Simulation summary

PET-OMat-S (machine-learned potential) run on K2GeBr6 (P21/c) finished: min. optical phonon freq. at Γ (imag. as negative) = 27.15 1/cm
r²SCAN run on AgTaO3 (R-3c) finished: volume = 12.1 Å³/atom [measured: AgTaO3 (R3c): volume 12.10 Å³/atom (diffraction)]
GGA-PBE run on NiMn (P4/mmm), cell parameters taken from NiPt finished: D(E) averaged from about 0.2 eV below to about 0.2 eV above E_F = 0.637 states/eV per atom, mean magnitude of the group velocity on the Fermi surface = 4.420 10⁵ m/s, spin polarisation near the Fermi level = -31.20 %, maximum local spin moment = 3.569 μB
GGA-PBEsol run on gamma-Zn3P2O8 (P21/c), under uniaxial strain of +2% in the [010] direction, other dimensions fixed finished: strain energy = 1.165 meV per atom, tension-positive uniaxial stress = 1.909 GPa
rev-vdW-DF2 run on TiMoTe4 (P-6m2), biaxial ε_∥ = -3%, (0001) plane finished: volume = 25.5 Å³/atom
PET-MAD-S 1.6 (machine-learned potential) run on ordered Cd0.2Zn0.8Se (I-4m2), biaxial ε_∥ = -2.4%, (001) plane finished: volume = 23.3 Å³/atom
GFN1-xTB (tight binding) run on InGa4As5 (R3m) finished: volume = 24.3 Å³/atom
LDA run on ordered MoSe1.5Te0.5 (P3m1), -0.75% [0001] uniaxial strain finished: strain energy = 0.241 meV per atom, tension-positive uniaxial stress = -0.510 GPa
GGA-PBEsol run on Ag3In (Cmmm) finished: a-axis lattice constant = 3.120 Å, lattice constant b = 4.957 Å, unit-cell parameter c = 9.500 Å, crystal density = 9.910 g cm⁻³, mean nearest-neighbour distance = 2.810 Å
GGA-PBE run on NaBaZrBiO6 (P4/nmm) (remark: doubtful) finished: electron effective mass m* = 0.38 mₑ
GGA-PBEsol run on SiSn (P3m1) finished: volume = 26.9 Å³/atom
PET-MAD-S 1.6 (machine-learned potential) run on VWN2 (Imm2), -3% [100] uniaxial strain finished: strain energy = 12.86 meV per atom, tension-positive uniaxial stress = -15.11 GPa
GGA-PBE run on GaInPSb (Pmm2), +2% biaxial strain in the (001) plane finished: volume = 28.7 Å³/atom
GGA-PBE run on K2TeCl6 (Fm-3m) finished: calculated lowest direct bandgap = 2.623 eV
GGA-PBE run on ZrTi2VSi4 (Pmm2), at 16 GPa finished: D(E) averaged from about 0.2 eV below to about 0.2 eV above E_F = 0.619 states/eV per atom
r²SCAN+D3(BJ) run on LiCuH2 (R-3m), started as R-3m (remark: doubtful: it includes the strain energy of another functional's geometry) finished: energy per atom referenced to the P4/mmm structure = 7.79 meV per atom
GGA-PBEsol run on Ta3WSi4C8 (I-4m2) finished: volume = 12.1 Å³/atom
PBE+D3 run on perovskite MgGeO3 finished: calculated bandgap = 2.54 eV [measured: MgGeO3 (Pbca): optical gap 5.68 eV (polycrystal, 295 K, diffuse reflectance)]
CHGNet 0.3.0 (machine-learned potential) run on ordered W0.5Mo0.5 (Cmmm) finished: volume = 16.1 Å³/atom
GGA-PBEsol run on SnBi2Te4, two-dimensional (2D) nanosheet finished: calculated bandgap = 0.68 eV
PET-OMat-S (machine-learned potential) run on Pt2Co3AgAl6 (P-3m1) finished: E_form = -0.57 eV/atom
HSE06 run on Al4P2AsSb (R3m) finished: calculated bandgap = 0.88 eV
revPBE run on ordered Zr0.5Ti0.5Si2 (F222) (remark: doubtful: it includes the strain energy of another functional's geometry) finished: E_form = -0.50 eV/atom
BLYP run on GaPO4 (I-4) finished: electron effective mass m* = 0.59 mₑ